Calculations on AlCl3 (C2/m) with MACE-MPA-0+D3(BJ) (machine-learned potential) yield a volume per atom of 22.9 Å3/atom. When it is measured, the volume is 22.09 Å³/atom (diffraction).

Calculations on the iron arsenide FeAs (F-43m, #216) with r²SCAN yield an electronic DOS in a window of about ±0.2 eV centered on the Fermi energy of 0.714 states/eV per atom and an average Fermi velocity of 3.710 10⁵ m/s.

Calculations on AgGaB4C4 (P2/m, #10) with PET-MAD-S 1.6 (machine-learned potential) yield a VRH shear modulus G of 72.79 GPa and an E_Hill of 181.6 GPa.

With HSE, we obtain for K2AgAlCl6 (Fm-3m) (+1.6% biaxial strain in the (001) plane, other dimensions held) a computed bandgap energy of 3.64 eV.